r2SCAN+rVV10 gives rock-salt lead telluride an effective isotropic shear modulus μ of 27.5 GPa, a polycrystalline elastic modulus E of 68.5 GPa, a polycrystalline Poisson's ratio ν of 0.245, a single-crystal elastic constant C11 of 125 GPa, a single-crystal elastic constant C12 of 4.7 GPa and a single-crystal elastic constant C13 of 4.7 GPa. When it is measured, the shear modulus is 22 GPa (cubic, polycrystal, 293 K), the Young's modulus is 56 GPa (cubic, 293 K, polycrystal average from single-crystal data), the Poisson's ratio is 0.256 (isotropic average of measured elastic constants), the C11 is 107.2 GPa (altaite, 298 K) and the C12 is 7.64 GPa (altaite, 298 K).
rVV10 predicts that nickel oxide (NiO) (Fm-3m, #225) has a cell volume per atom of 9.4 Å³ per atom. Experimentally, it has a volume of 9.11 Å³/atom (diffraction).
vdW-DF-cx predicts that matlockite-type SrClF (P4/nmm) has a calculated lowest direct bandgap of 5.87 eV.
rev-vdW-DF2 predicts that ErPdSb (F-43m) has a cell volume per atom of 23.1 Å³ per atom.